Calculated properties

## CdY2La in No. 123
GGA-PBEsol results
remark: without LO-TO splitting
top zone-centre optical mode: 133 cm-1

## Zr4BN3 in No. 221
r²SCAN+SOC results
ΔHf: -1.67 eV atom⁻¹

## AlZnAsO in No. 29
GGA-PBEsol results
theoretical VBM–CBM gap: 0.56 eV

## Ni3Nb in No. 223
r²SCAN-L results
mean atomic volume: 12.5 Å³/atom
measured: Ni3Nb (Pmmn): volume 12.32 Å³/atom (diffraction)

## Al2CdGeN4 in No. 121, with the lattice vectors of ZnAl2GeN4
HSE results
theoretical VBM–CBM gap: 3.87 eV

## CaPtAl in P-62m
PET-OMAD-S (machine-learned potential) results
second-order elastic constant C44: 43.44 GPa
Voigt-Reuss-Hill Poisson ratio ν_VRH: 0.328
longitudinal sound velocity vl (polycrystalline): 4.273 km s⁻¹
polycrystalline transverse sound velocity: 2.162 km s⁻¹
Debye temperature from elastic wave velocities: 269.3 K

## Ca2SrF6 in No. 162, (0001) in-plane biaxial strain of -0.8%
r²SCAN results
elastic strain energy: 0.450 meV atom⁻¹
mean in-plane stress σ∥ (positive = tensile): -0.531 GPa

## Cu3Rh in No. 25
PET-MAD-S 1.6 (machine-learned potential) results
ΔHf: 0.04 eV atom⁻¹

## TiWVC3 in P3m1, -1% biaxial strain in the (10-10) plane
TPSS results
theoretical VBM–CBM gap: 0.00 eV

## IrTi5 in No. 65
MACE-MPA-0 (machine-learned potential) results
GH: 48.00 GPa
E_VRH: 129.4 GPa
Voigt-Reuss-Hill Poisson ratio ν_VRH: 0.348
longitudinal sound velocity vl (polycrystalline): 5.274 km s⁻¹
polycrystalline transverse sound velocity: 2.546 km s⁻¹
Debye temperature from elastic wave velocities: 337.2 K

## Sc2SiGeO7 in No. 8, (001) in-plane biaxial strain of -1.5%
HSE06+BSE results
EB of the lowest-lying direct exciton: 1.118 eV
spectral position of the lowest-energy bright exciton: 5.578 eV
refractive index n at 589 nm with electron-hole interaction: 1.911

## Al2Ga2N3Sb in No. 5
r²SCAN results
ΔHf: -0.43 eV atom⁻¹

## CdAg2Se4 in No. 88
rMS-RPBEl results
remark: doubtful: the cell's symmetry or starting geometry may have kept it from a lower structure
DOS within ~0.4 eV of EF: 0.324 states/eV per atom

## α-SrSiO3 in C2/c, +1.2% biaxial strain in the (001) plane
GW (G0W0 from PBEsol) results
theoretical Eg (direct): 7.080 eV

## Cd3Hg2SeTe4 in R3m, -1.6% biaxial strain in the (10-10) plane
r²SCAN results
mean atomic volume: 33.5 Å³/atom

## Ru2AuAl3 in Cmmm
GGA-PBEsol results
mean atomic volume: 13.8 Å³/atom

## Sn2CaK2S4 in No. 12, (100) in-plane biaxial strain of +2.4%
HSE results
theoretical VBM–CBM gap: 1.60 eV

## GdScO3 in Pnma, -1% uniaxial strain along [001]
BEEF-vdW results
largest local spin magnetic moment μ_spin: 6.759 Bohr magnetons

## AlCuTi2 in No. 123
PET-OMat-S (machine-learned potential) results
mean atomic volume: 15.2 Å³/atom

## Cu2SnTe3 in Imm2, at 6 GPa
GGA-PBEsol results
DOS within ~0.2 eV of EF: 0.108 states/eV per atom

## ordered In0.2Al0.8P0.4Sb0.6 in No. 160
HISS results
theoretical VBM–CBM gap: 0.53 eV

## TiHf2SiO8 in No. 119, P = 3 GPa
HSE06+BSE results
EB of the lowest-lying direct exciton: 0.590 eV
spectral position of the lowest-energy bright exciton: 4.987 eV
refractive index n at 589 nm with electron-hole interaction: 2.095

## Tl2VF4 in No. 139, (001) in-plane biaxial strain of +2.4%
r²SCAN results
strain perpendicular to the (001) plane: -2.121 %

## Sn2GaLiO6 in No. 146
ωB97X results
theoretical VBM–CBM gap: 8.79 eV